DFT results

DFT-r2SCAN gives cubic TiNbRe2 in No. 225 a compression modulus of 262 GPa.

DFT-r2SCAN predicts that hexagonal Co5Si3 in No. 193 has a volumetric mass density of 7.20 g/cm³, a decomposition energy (negative if stable) of 47 meV/atom, an E_coh per atom of 5.02 eV atom⁻¹ and a D(E_F) of 0.59 per eV per atom.

DFT-r2SCAN predicts that cubic NdB6 in No. 221 (remark: 4f levels left out) has a calculated E_g of 0.00 eV.

HSEsol predicts that triclinic Mg8Cd15SnSe16S8 in No. 1 has a calculated band-gap energy (incl. SOC) of 1.31 eV, a volumetric mass density of 4.64 g/cm³ and a decomposition energy (negative if stable) of 65 meV/atom.

DFT-PBEsol gives a rhombohedral Hf4BN2(10-14) slab in No. 166 a workfunction of 3.64 eV.

DFT-r2SCAN predicts that monoclinic ScTi4N5 in No. 12 has a shear modulus of elasticity of 192 GPa and an elastic modulus of 468 GPa.

r²SCAN+rVV10 gives tetragonal IrTaO4 in No. 109 an electron density-of-states effective mass of 6.86 m0, a valence-band DOS effective mass of 2.01 m0, a minimum interband spacing to the next-higher band over near-edge electron states of 0.12 eV, a smallest principal value of the conduction-band effective mass tensor of 1.49 m0, an electron effective mass in the heaviest direction of 2.94 m0 and a magnitude of the exchange splitting of the conduction band edge of 0.00 eV.

DFT-r2SCAN predicts that an isolated Cd solute atom in tetragonal Fe5Ir4 in No. 139 has a dilute heat of solution of Cd of 0.79 eV, an E_sol(Cd) at the solubility limit of 0.87 eV and a misfit volume of Cd of 4.8 Å^3.

DFT-r2SCAN gives a tetragonal MgCdZn2O4(112) slab in No. 121 an E_surf of 1.46 J/m^2.

DFT-r2SCAN predicts that hexagonal LiBaSb in No. 194 has a shear modulus of elasticity of 25 GPa and an elastic modulus of 60 GPa.

DFT-r2SCAN predicts that cubic Lu3TlC in No. 221 has a volumetric mass density of 11.49 g/cm³, a decomposition energy (negative if stable) of -176 meV/atom, an E_coh per atom of 5.18 eV atom⁻¹ and a D(E_F) of 0.05 per eV per atom.

DFT-r2SCAN predicts that an isolated Ti solute atom in hexagonal MgZr6Sn in No. 187 has a dilute heat of solution of Ti of 0.12 eV, an E_sol(Ti) at the solubility limit of 0.12 eV and a misfit volume of Ti of -1.5 Å^3.

r²SCAN+rVV10 predicts that Li2TiSiO5 in P4/nmm has an electron density-of-states effective mass of 4.65 m0, a valence-band DOS effective mass of 1.64 m0, a minimum interband spacing to the next-higher band over near-edge electron states of 0.00 eV, a smallest principal value of the conduction-band effective mass tensor of 2.23 m0, an electron effective mass in the heaviest direction of 7.91 m0 and a magnitude of the exchange splitting of the conduction band edge of 0.00 eV.

r²SCAN+rVV10 predicts that BaPt5 in P6/mmm has a volumetric mass density of 16.12 g/cm³, a decomposition energy (negative if stable) of -107 meV/atom, an E_coh per atom of 6.02 eV atom⁻¹ and a D(E_F) of 0.49 per eV per atom. Experiment gives BaPt5 (P6/mmm) a density of 16.21 g/cm³ (CaCu5 type, X-ray density, X-ray powder diffraction).

DFT-r2SCAN predicts that trigonal Ba2As in No. 164 has a V/N of 54.1 Å³ per atom. Measurements on Ba2As (I4/mmm) find a volume of 38.07 Å³/atom (diffraction).

r²SCAN+rVV10 predicts that rhombohedral La8Ge3SbTe4 in No. 166 has a shear modulus of elasticity of 34 GPa and an elastic modulus of 86 GPa.

DFT-HSE06 gives K2TeS3 in Pnma a calculated E_g of 3.05 eV.

r²SCAN+rVV10 predicts that hexagonal Ba3(BO3)As in No. 194 has a volumetric mass density of 4.99 g/cm³, a decomposition energy (negative if stable) of -43 meV/atom and an E_coh per atom of 5.65 eV atom⁻¹.

r²SCAN+rVV10 predicts that an orthorhombic CsPbBr3(111) slab in No. 62 has an E_surf of 0.27 J/m^2.

r²SCAN+U gives Ni5GeO4(BO3)2 in Pmc21 a V/N of 9.3 Å³ per atom.

the study of doping limits (r²SCAN, against HSE06's band edges) gives tetragonal ordered Mg0.75Zn0.25Te in No. 121 an n-type doping limit below the conduction band minimum of 0.33 eV.

DFT-HSE06 predicts that triclinic Y16TaMo15O48 in No. 2 (remark: the magnetic order is undecided) has a magnetization M of 0.01 Bohr magnetons per atom.

DFT-r2SCAN gives monoclinic Y2MnSi2 in No. 12 a V/N of 20.2 Å³ per atom.

DFT-r2SCAN predicts that tetragonal Ru4Ir5 in No. 139 has a shear modulus of elasticity of 243 GPa and an elastic modulus of 596 GPa.